Calculated properties

| compound | symmetry | case | functional | remark | result | experiment |
|---|---|---|---|---|---|---|
| rutile (TiO₂) | - | - | HSE06+BSE | - | refractive index at λ = 589 nm from the Bethe–Salpeter equation 2.738 | refractive index 2.7 (rutile, visible) |
| Cs2AuCuTeSe | Cm | 1 + 1 superlattice | PET-OMat-S+D3(BJ) (machine-learned potential) | - | atomic volume 40 Å³/atom | - |
| Ta3Ag | P4/mmm | - | BEEF-vdW | - | near-Fermi-level density of states (DOS, window half-width ≈ 0.4 eV) 0.909 states/eV per atom | - |
| Ta₂Co₃Ru | R3̄m, #166 | - | mBEEF | doubtful | total magnetic moment per atom 0.8 μB/atom | - |
| cubic perovskite KNbO₃ | - | - | DFT (PBEsol) | - | atomic volume 13 Å³/atom | KNbO3 (P4mm): volume 12.98 Å³/atom (diffraction) |
| Zr2MnZn | P4/mmm | - | DFT (r2SCAN) | - | theoretical density 7.266 g/cm3; mean nearest-neighbour (NN) spacing 2.790 Å; lattice parameter along the a axis 3.251 Å; cell length c 6.547 Å; average bond length from Mn to its 8 closest atoms 2.757 Å | - |
| HfZrTi₂Ir₂ | Pmma, #51 | 2 + 2 superlattice | PET-OMat-S (machine-learned potential) | - | atomic volume 18 Å³/atom | - |
| Sn₃Pb₃S₂Te₄ | Pm, #6 | - | PET-OMat-S (machine-learned potential) | - | ΔH_f -0.4 eV/atom | - |
| FePd₅ | Cmmm, #65 | - | DFT (r2SCAN) | - | calculated electronic band gap 0.0 eV | - |
| Ti6AgAu | Pm-3 | 1 + 1 superlattice | rSCAN | - | calculated electronic band gap 0.0 eV | - |
| FePd₂Cu | P4/mmm, #123 | - | DFT (PBEsol) | - | atomic volume 13 Å³/atom | - |
| Y₂Pt₂NiPdIn₂ | P3m1, #156 | 2 + 2 superlattice | DFT (r2SCAN) | - | calculated electronic band gap 0.0 eV | - |